First-principles data

r2SCAN run on As2Hf3Ni4Sb2 (I-42m), at 300 K finished: phonon thermal conductivity along the a axis = 6.7 W/(m K), lattice contribution to the b-axis thermal conductivity = 6.7 W/(m K), lattice thermal conductivity along the c axis = 6.2 W/(m K)
r²SCAN+U run on MnO6TeZn2 (C2/c), at 600 K finished: phonon thermal conductivity along the a axis = 3.5 W/(m K), lattice contribution to the b-axis thermal conductivity = 4.5 W/(m K), lattice thermal conductivity along the c axis = 5.1 W/(m K)
r2SCAN run on pyrochlore In2O7Pt2, at 300 K finished: lattice contribution to the thermal conductivity = 16 W/(m K), isotopically pure lattice thermal conductivity = 16 W/(m K), lattice thermal conductivity including grain-boundary scattering (100 nm grains) = 6.9 W/(m K), thermal diffusivity α (lattice only) = 5.9 mm²/s, C_V = 2.69 MJ/(m³ K), anharmonic linewidth/frequency (heat-capacity-weighted, %) = 1.2
r2SCAN run on lanthanum(III) oxide (R-3c), at 300 K finished: lattice contribution to the thermal conductivity = 5.3 W/(m K), isotopically pure lattice thermal conductivity = 5.3 W/(m K), lattice thermal conductivity including grain-boundary scattering (100 nm grains) = 3.5 W/(m K), thermal diffusivity α (lattice only) = 2.6 mm²/s, C_V = 2.06 MJ/(m³ K), anharmonic linewidth/frequency (heat-capacity-weighted, %) = 3.2
r²SCAN+rVV10 run on FeIn2S4 (I-42m), at 300 K finished: phonon thermal conductivity along the a axis = 8.1 W/(m K), lattice contribution to the b-axis thermal conductivity = 8.1 W/(m K), lattice thermal conductivity along the c axis = 7.5 W/(m K) [observed: FeIn2S4 (Fd-3m): thermal conductivity 3.6 W/(m K) (polycrystal, 98% dense, 300 K, PPMS thermal transport option and laser flash)]
r2SCAN run on CaFe2O4-type BaHo2O4, at 300 K finished: lattice contribution to the thermal conductivity = 6.2 W/(m K), isotopically pure lattice thermal conductivity = 6.3 W/(m K), lattice thermal conductivity including grain-boundary scattering (100 nm grains) = 4.2 W/(m K), thermal diffusivity α (lattice only) = 2.7 mm²/s, C_V = 2.30 MJ/(m³ K), anharmonic linewidth/frequency (heat-capacity-weighted, %) = 2.2
r2SCAN run on Ga2SbP (I-42d), at 600 K finished: phonon thermal conductivity along the a axis = 12 W/(m K), lattice contribution to the b-axis thermal conductivity = 12 W/(m K), lattice thermal conductivity along the c axis = 11 W/(m K)
r2SCAN run on Ba4InO8Sb (Cmmm), at 600 K finished: lattice contribution to the thermal conductivity = 1.8 W/(m K), isotopically pure lattice thermal conductivity = 1.8 W/(m K), lattice thermal conductivity including grain-boundary scattering (100 nm grains) = 1.5 W/(m K), thermal diffusivity α (lattice only) = 0.76 mm²/s, C_V = 2.38 MJ/(m³ K), anharmonic linewidth/frequency (heat-capacity-weighted, %) = 6.3
r2SCAN run on GePdS (Pca21), at 300 K finished: phonon thermal conductivity along the a axis = 18 W/(m K), lattice contribution to the b-axis thermal conductivity = 15 W/(m K), lattice thermal conductivity along the c axis = 20 W/(m K)
r2SCAN run on Ga3AlP4 (I-42m), at 300 K finished: lattice contribution to the thermal conductivity = 56 W/(m K), isotopically pure lattice thermal conductivity = 58 W/(m K), lattice thermal conductivity including grain-boundary scattering (100 nm grains) = 12 W/(m K), thermal diffusivity α (lattice only) = 32 mm²/s, C_V = 1.75 MJ/(m³ K), anharmonic linewidth/frequency (heat-capacity-weighted, %) = 0.58
r2SCAN run on α-PbO2-type GeO2 (Pbcn), at 600 K finished: lattice contribution to the thermal conductivity = 13 W/(m K), isotopically pure lattice thermal conductivity = 13 W/(m K), lattice thermal conductivity including grain-boundary scattering (100 nm grains) = 9.0 W/(m K), thermal diffusivity α (lattice only) = 3.1 mm²/s, C_V = 4.06 MJ/(m³ K), anharmonic linewidth/frequency (heat-capacity-weighted, %) = 2.0
r²SCAN+rVV10 run on Lu(OH)2Cl (P21/m), at 300 K finished: phonon thermal conductivity along the a axis = 5.2 W/(m K), lattice contribution to the b-axis thermal conductivity = 8.6 W/(m K), lattice thermal conductivity along the c axis = 3.2 W/(m K)
r²SCAN+rVV10 run on Al4BaSe7 (Pc), at 300 K finished: lattice contribution to the thermal conductivity = 0.50 W/(m K), isotopically pure lattice thermal conductivity = 0.51 W/(m K), lattice thermal conductivity including grain-boundary scattering (100 nm grains) = 0.47 W/(m K), thermal diffusivity α (lattice only) = 0.35 mm²/s, C_V = 1.44 MJ/(m³ K), anharmonic linewidth/frequency (heat-capacity-weighted, %) = 5.2
r2SCAN run on CrB-type zirconium monosilicide, at 600 K (remark: metallic, and in good metals electrons carry most of the heat; by r2SCAN, their part is 55 W/(m K) at 300 K; the lattice part leaves out scattering by electrons, so may be too high) finished: phonon thermal conductivity along the a axis = 16 W/(m K), lattice contribution to the b-axis thermal conductivity = 15 W/(m K), lattice thermal conductivity along the c axis = 19 W/(m K)
r2SCAN run on tristrontium tellurate (P21/c), at 600 K finished: phonon thermal conductivity along the a axis = 1.2 W/(m K), lattice contribution to the b-axis thermal conductivity = 1.2 W/(m K), lattice thermal conductivity along the c axis = 1.3 W/(m K)
r2SCAN run on IrLa6O12 (R-3), at 600 K finished: phonon thermal conductivity along the a axis = 2.1 W/(m K), lattice contribution to the b-axis thermal conductivity = 2.1 W/(m K), lattice thermal conductivity along the c axis = 2.5 W/(m K)
r2SCAN run on alpha-indium(III) iodate, at 300 K finished: phonon thermal conductivity along the a axis = 0.92 W/(m K), lattice contribution to the b-axis thermal conductivity = 0.92 W/(m K), lattice thermal conductivity along the c axis = 0.95 W/(m K)
r²SCAN+U run on AlFeO3 (Pna21), at 300 K finished: lattice contribution to the thermal conductivity = 6.8 W/(m K), isotopically pure lattice thermal conductivity = 6.9 W/(m K), lattice thermal conductivity including grain-boundary scattering (100 nm grains) = 4.8 W/(m K), thermal diffusivity α (lattice only) = 2.3 mm²/s, C_V = 2.94 MJ/(m³ K), anharmonic linewidth/frequency (heat-capacity-weighted, %) = 1.3
r²SCAN+U run on Sr3Ni2O5 (Immm), at 300 K finished: lattice contribution to the thermal conductivity = 7.0 W/(m K), isotopically pure lattice thermal conductivity = 7.1 W/(m K), lattice thermal conductivity including grain-boundary scattering (100 nm grains) = 4.8 W/(m K), thermal diffusivity α (lattice only) = 2.8 mm²/s, C_V = 2.56 MJ/(m³ K), anharmonic linewidth/frequency (heat-capacity-weighted, %) = 2.4
r2SCAN run on O5PTeTl (P-1), at 300 K finished: lattice contribution to the thermal conductivity = 1.1 W/(m K), isotopically pure lattice thermal conductivity = 1.1 W/(m K), lattice thermal conductivity including grain-boundary scattering (100 nm grains) = 0.98 W/(m K), thermal diffusivity α (lattice only) = 0.60 mm²/s, C_V = 1.80 MJ/(m³ K), anharmonic linewidth/frequency (heat-capacity-weighted, %) = 4.3
r²SCAN+rVV10 run on Al4(P2S6)3 (C2), at 600 K finished: lattice contribution to the thermal conductivity = 3.0 W/(m K), isotopically pure lattice thermal conductivity = 3.0 W/(m K), lattice thermal conductivity including grain-boundary scattering (100 nm grains) = 2.2 W/(m K), thermal diffusivity α (lattice only) = 1.5 mm²/s, C_V = 1.92 MJ/(m³ K), anharmonic linewidth/frequency (heat-capacity-weighted, %) = 3.1
r²SCAN+U run on Mg2MnO4Zn (I-42m), at 300 K finished: phonon thermal conductivity along the a axis = 41 W/(m K), lattice contribution to the b-axis thermal conductivity = 41 W/(m K), lattice thermal conductivity along the c axis = 30 W/(m K)
r²SCAN+rVV10 run on CdCu2SSnTe3 (Cm), at 300 K finished: phonon thermal conductivity along the a axis = 4.4 W/(m K), lattice contribution to the b-axis thermal conductivity = 4.1 W/(m K), lattice thermal conductivity along the c axis = 3.7 W/(m K)
r²SCAN+rVV10 run on BaIn2P2 (P63/mmc), at 300 K finished: lattice contribution to the thermal conductivity = 7.5 W/(m K), isotopically pure lattice thermal conductivity = 7.5 W/(m K), lattice thermal conductivity including grain-boundary scattering (100 nm grains) = 4.0 W/(m K), thermal diffusivity α (lattice only) = 5.3 mm²/s, C_V = 1.40 MJ/(m³ K), anharmonic linewidth/frequency (heat-capacity-weighted, %) = 1.2
r²SCAN+rVV10 run on AsCd2P3Sn2 (C2), at 300 K finished: lattice contribution to the thermal conductivity = 12 W/(m K), isotopically pure lattice thermal conductivity = 12 W/(m K), lattice thermal conductivity including grain-boundary scattering (100 nm grains) = 4.2 W/(m K), thermal diffusivity α (lattice only) = 8.1 mm²/s, C_V = 1.47 MJ/(m³ K), anharmonic linewidth/frequency (heat-capacity-weighted, %) = 0.87
r2SCAN run on BaSr2TiO5 (Immm), at 300 K finished: lattice contribution to the thermal conductivity = 3.4 W/(m K), isotopically pure lattice thermal conductivity = 3.4 W/(m K), lattice thermal conductivity including grain-boundary scattering (100 nm grains) = 2.8 W/(m K), thermal diffusivity α (lattice only) = 1.5 mm²/s, C_V = 2.30 MJ/(m³ K), anharmonic linewidth/frequency (heat-capacity-weighted, %) = 3.7
r2SCAN run on MoSi2-type Al2Os, at 300 K finished: lattice contribution to the thermal conductivity = 23 W/(m K), isotopically pure lattice thermal conductivity = 24 W/(m K), lattice thermal conductivity including grain-boundary scattering (100 nm grains) = 13 W/(m K), thermal diffusivity α (lattice only) = 9.0 mm²/s, C_V = 2.57 MJ/(m³ K), anharmonic linewidth/frequency (heat-capacity-weighted, %) = 0.79
r2SCAN run on Cr3Sn2Se8 (C2/m), at 300 K (remark: metallic, and in good metals electrons carry most of the heat; the lattice part leaves out scattering by electrons, so may be too high) finished: lattice contribution to the thermal conductivity = 2.2 W/(m K), isotopically pure lattice thermal conductivity = 2.2 W/(m K), lattice thermal conductivity including grain-boundary scattering (100 nm grains) = 1.5 W/(m K), thermal diffusivity α (lattice only) = 1.3 mm²/s, C_V = 1.66 MJ/(m³ K), anharmonic linewidth/frequency (heat-capacity-weighted, %) = 2.0
r2SCAN run on O6Pd2PtZn (Cmmm), at 600 K finished: lattice contribution to the thermal conductivity = 7.6 W/(m K), isotopically pure lattice thermal conductivity = 7.6 W/(m K), lattice thermal conductivity including grain-boundary scattering (100 nm grains) = 5.3 W/(m K), thermal diffusivity α (lattice only) = 2.2 mm²/s, C_V = 3.44 MJ/(m³ K), anharmonic linewidth/frequency (heat-capacity-weighted, %) = 3.4
r²SCAN+U run on CoCrO6W (P42nm), at 600 K finished: phonon thermal conductivity along the a axis = 10 W/(m K), lattice contribution to the b-axis thermal conductivity = 10 W/(m K), lattice thermal conductivity along the c axis = 11 W/(m K)
r2SCAN run on Cl2O7Pr2Ta2 (C2/m), at 600 K finished: lattice contribution to the thermal conductivity = 3.3 W/(m K), isotopically pure lattice thermal conductivity = 3.4 W/(m K), lattice thermal conductivity including grain-boundary scattering (100 nm grains) = 2.8 W/(m K), thermal diffusivity α (lattice only) = 1.3 mm²/s, C_V = 2.61 MJ/(m³ K), anharmonic linewidth/frequency (heat-capacity-weighted, %) = 4.1
r2SCAN run on Na3AgO2 (Ibam), at 300 K finished: lattice contribution to the thermal conductivity = 4.3 W/(m K), isotopically pure lattice thermal conductivity = 4.4 W/(m K), lattice thermal conductivity including grain-boundary scattering (100 nm grains) = 3.2 W/(m K), thermal diffusivity α (lattice only) = 1.7 mm²/s, C_V = 2.54 MJ/(m³ K), anharmonic linewidth/frequency (heat-capacity-weighted, %) = 3.6